Calculated properties

Crystal & Space group & Method & Remark & net spin moment [μ_B/atom] & observed \\
\hline
gallium phosphate & C2221, orthorhombic & r2SCAN & - & 0.00 & - \\
Mg3MoO6 & R3 & r2SCAN & - & 0.00 & - \\
Li2NbO6Ta & R3, rhombohedral & HSE06 & - & 0.00 & - \\
CN2O2Tm2 & P-3m1, trigonal & r2SCAN & 4f moments left out & 0.00 & - \\
TbCrTeO6 & P-31c & r2SCAN+U & 4f moments left out & 0.00 & - \\
trisodium phosphate & Pmn21, orthorhombic & r2SCAN & - & 0.00 & - \\
Hg4SSe3 & P-43m, cubic & r2SCAN+rVV10 & - & 0.00 & - \\
B6Co20Mn3 & Fm-3m, cubic & r2SCAN & - & 1.31 & B6Co20Mn3 (alloy, Fm-3m): saturation moment per atom 0.6931 μB (6 K, SQUID magnetometry) \\